formula	space group	case	measured	functional	remark	result
15R-ZnS	-	-	ZnS (cubic, F-43m): refractive index = 2.3 (at 1060 nm, 298 K); ZnS (phase not stated): electronic permittivity = 5.07 (300 K); ZnS (wurtzite, P63mc): size of the birefringence = 0.02	r2SCAN+D3(BJ)	-	relative permittivity ε_r (electronic contribution, averaged over directions) 5.412; n_∞ (orientational average) 2.326; linear birefringence (e-ray index minus o-ray index) 0.010
Ag₃LaGa₂O₆	C2/m	+2% uniaxial strain along [100], other dimensions held	-	DFT-LDA	-	calculated VBM–CBM gap 0.99 eV
double perovskite Ba₂MgMoO₆	-	-	band gap = 2.7 eV (powder, diffuse reflectance)	DD-RSH-CAM	-	calculated E_g (direct) 4.581 eV
Ta₂PdS₆	C2/m	+2% biaxial strain in the (100) plane	unstrained Ta2PdS6 (C2/m): volume = 19.25 Å³/atom (diffraction)	r2SCAN+D3(BJ)	-	volume 19.9 Å³ per atom
Sr₃In₂O₆	I4/mmm	+1.5% biaxial strain in the (001) plane	-	r2SCAN meta-GGA	-	m_e* 0.32 m₀
ordered MgHf₀.₅Zr₀.₅RhGa	P4̄m2	P-4m2 order with 33% unlike pairs	-	WC	doubtful: it includes the strain energy of another functional's geometry	ΔE relative to the P4̄m2 ordered structure (100% unlike pairs) 30.91 meV per atom
UGa	P6̄m2	-	-	DFT (PBEsol)	-	formation energy -0.10 eV/atom
Pt8SbP2	C2/m	-	-	DFT (PBEsol)	-	volume 15.8 Å³ per atom
CaHfN₂	I4₁/amd	-	-	PET-MAD-S 1.6 (machine-learned potential)	-	elastic constant C44 19.04 GPa; Poisson's ratio (Voigt–Reuss–Hill average) 0.329
ordered Sr₀.₅Ca₀.₅P₂	C2	-	-	DFT (PBEsol)	-	volume 21.2 Å³ per atom
Y₂Co₆Al₃B	P6̄m2	on the lattice of Y2Ir6Al3B	-	DFT (PBEsol)	-	net magnetization 0.18 Bohr magnetons per atom
Au₂ZnSiSe₄	Pmn2₁	-1% uniaxial strain along [001]	-	MACE-MPA-0+D3(BJ) (machine-learned potential)	-	elastic strain energy 0.369 meV per atom; axial stress under uniaxial loading (tensile positive) -0.518 GPa